Computed values

Compound & Space group & System & Theory & Result & experiment \\
\hline
Cd4Pd2GaAl & P-6m2 & fixed Mg4Pd2GaAl cell & DFT-PBEsol & calculated bandgap energy 0.00 eV & - \\
LiSbSe2 & R-3m & fixed InSbSe2 cell & DFT-PBEsol & effective mass of electrons 0.16 m₀ & - \\
Sr3SiO & Imma & +0.5% equibiaxial strain in (100) & PET-OMat-S+D3(BJ) (machine-learned potential) & volume 25.3 Å³/atom & unstrained Sr3SiO (Pnma): volume 25.54 Å³/atom (diffraction) \\
SrAl2P2 & P6_3/mmc & - & LAK & volume 23.1 Å³/atom & - \\